Calculated properties

When B2CaO6Sn (R-3) (pressure: 3 GPa) is calculated with DFT-PBEsol, the lattice constant a is 4.856 Å, the lattice constant c is 15.81 Å, the density is 4.264 g/cm³, the mean distance to the nearest neighbour is 1.542 Å, the shortest distance from O to its first shell of neighbours is 1.379 Å and the longest distance from O to its first shell of neighbours is 1.379 Å. When B2CaO6Sn (nordenskioldine, dolomite type, R-3) at ambient pressure is measured, the density is 4.2 g/cm³ (measured specific gravity). When B2CaO6Sn (nordenskiöldine, R-3) at ambient pressure is measured, a = 4.853 Å.

When HfZrSSe3 (P3m1) is calculated with PBE+D3(BJ), the lattice constant a is 3.701 Å, the lattice constant c is 11.96 Å, the density is 6.308 g/cm³, the mean distance to the nearest neighbour is 2.632 Å, the shortest distance from Hf to its first shell of neighbours is 2.663 Å and the longest distance from Hf to its first shell of neighbours is 2.663 Å.

We ran DFT-r2SCAN on Sb (Pm-3m) (at 3 GPa) and found that its lattice constant a is 3.041 Å, its density is 7.192 g/cm³, its mean distance to the nearest neighbour is 3.041 Å, its shortest distance from Sb to its first shell of neighbours is 3.041 Å and its longest distance from Sb to its first shell of neighbours is 3.041 Å. Experiment gives Sb (Pm-3m) at ambient pressure a = 3.16 Å (diffraction). Experiment gives Sb (rhombohedral, R-3m) at ambient pressure a density of 6.7 g/cm³ (293 K).

When MgO3Zn2 (Cc) (ε_[001] = -3%, uniaxial) is calculated with DFT-PBEsol, the lattice constant a is 9.724 Å, the lattice constant b is 5.686 Å, the lattice constant c is 5.957 Å, the density is 4.786 g/cm³, the mean distance to the nearest neighbour is 1.964 Å and the shortest distance from Zn to its first shell of neighbours is 1.966 Å.

When GePb (P3m1) is calculated with DFT-PBEsol, the lattice constant a is 3.932 Å, the lattice constant c is 11.82 Å, the density is 8.805 g/cm³ and the mean distance to the nearest neighbour is 2.801 Å.

When Co2Sb2TiZr (P-4m2) is calculated with DFT-r2SCAN, the lattice constant a is 4.218 Å, the lattice constant c is 5.968 Å, the density is 7.826 g/cm³ and the mean distance to the nearest neighbour is 2.575 Å.

We ran DFT-PBE on L12 TiZn3 and found that its lattice constant a is 3.922 Å, its density is 6.719 g/cm³ and its mean distance to the nearest neighbour is 2.773 Å. When it is measured, a = 3.94 Å (cubic).

We ran DFT-PBEsol on hexagonal SeZn (+3% isotropic strain within the (0001) plane) and found that its lattice constant a is 4.099 Å, its lattice constant c is 6.422 Å, its density is 5.131 g/cm³, its mean distance to the nearest neighbour is 2.455 Å, its shortest distance from Zn to its first shell of neighbours is 2.455 Å and its longest distance from Zn to its first shell of neighbours is 2.484 Å. Measurements on unstrained SeZn (hexagonal, P63mc) find a = 3.996, c = 6.54 Å. Measurements on unstrained SeZn (wurtzite, P63mc) find a density of 5.26 g/cm³ (300 K).